Simulation summary

Crystal & Symmetry & Method & Atomic volume [Å³/atom] & experiment \\
\hline
huntite-type gadolinium ferroborate & - & LAK & 10 & volume 9.87 Å³/atom (297 K, diffraction) \\
sulvanite copper niobium selenide & P$\bar{4}$3m, #215 & MS2 & 22 & - \\
Hf$_5$Sn$_3$ & P6$_3$/mcm, #193 & r²SCAN0 & 22 & volume 22.19 Å³/atom (diffraction) \\
Ba(IO$_3$)$_2$·H$_2$O & C2/c, #15 & PBE0 & 15 & volume 14.91 Å³/atom (diffraction) \\
RuO2 & Pa-3 & BLYP & 10 & RuO2 (P42/mnm): volume 10.45 Å³/atom (diffraction) \\
pentavanadium trisilicide & I4/mcm, #140 & PBE+D3 & 13 & volume 13.21 Å³/atom (diffraction) \\
lanthanum oxysulphate & C2/c, #15 & HSE06 & 14 & - \\
YAP (yttrium monoaluminate) & - & r²SCAN, at 300 K with vibrations & 10 & YAlO3 (P63/mmc): volume 12.34 Å³/atom (diffraction) \\
BiPS4 & Ibca & vdW-DF-cx & 23 & volume 24.13 Å³/atom (diffraction) \\
orthorhombic YTiO$_3$ & - & r²SCAN+U & 12 & volume 11.55 Å³/atom (293 K, diffraction) \\
K$_2$AgIn$_3$Se$_6$ & C2/c, #15 & HSE06 & 31 & volume 29.69 Å³/atom (293 K, diffraction) \\
tetragonal thallium monoselenide & I4/mcm, #140 & r²SCAN+D4 & 29 & volume 28.02 Å³/atom (diffraction) \\
1T-VSe2 & P-3m1 & PBEsol & 19 & - \\
PtHg2 & P4/mmm & revPBE & 24 & volume 21.33 Å³/atom (diffraction) \\
hexagonal graphite (carbon) & - & vdW-DF-cx & 9 & volume 8.82 Å³/atom (diffraction) \\
KEuSiS$_4$ & P2$_1$, #4 & rVV10 & 25 & volume 24.64 Å³/atom (170 K, diffraction) \\